Computed values

## AlMnPtRh [F-43m]
MACE-MPA-0 (machine-learned potential) results
lowest optical phonon at the zone centre (negative if imaginary): 138.8 cm⁻¹

## InGaNAs [R3m], -2% biaxial strain in the (0001) plane
HSE06 hybrid DFT results
remark: doubtful
energy relative to the unstrained cell: 8.256 meV/atom

## delafossite CoO2Pd, at 5 GPa
r²SCAN+rVV10 results
remark: doubtful
Drude plasma energy (along c): 0.242 eV
expt.: CoO2Pd (R-3m): plasma energy = 0.285 eV (along c, at room temperature, from a fit to reflectance spectra, on a single crystal)

## CMgN2 [P63/mmc], +6.75% shear strain between [1-100] and [0001]
G0W0+BSE results
binding energy of the lowest direct exciton: 1.258 eV
refractive index at 589 nm with excitons: 1.828

## Sr2Ru4Si3Ge [Amm2]
r2SCAN meta-GGA results
remark: without LO-TO splitting
highest zone-center phonon frequency: 419 cm⁻¹

## AlB2N2P [I-4m2], +3% uniaxial strain along [110], other dimensions held
HSE06 hybrid DFT results
computed band gap: 2.11 eV

## ilmenite CdO3Sn, +1.5% uniaxial strain along [11-20]
r²SCAN+D3(BJ) results
lowest optical phonon at the zone centre (negative if imaginary): 109.9 cm⁻¹
mean electronic relative permittivity: 4.337
long-wavelength refractive index (mean over directions): 2.083

## ordered MgS0.5Se0.5 [P-4m2], +1% biaxial strain in the (100) plane
r2SCAN meta-GGA results
lattice constant c: 5.845 Å
density: 2.694 g/cm³
mean distance to the nearest neighbour: 2.496 Å
shortest distance from S to its first shell of neighbours: 2.472 Å
longest distance from S to its first shell of neighbours: 2.482 Å
strain normal to the (100) plane: -0.847 %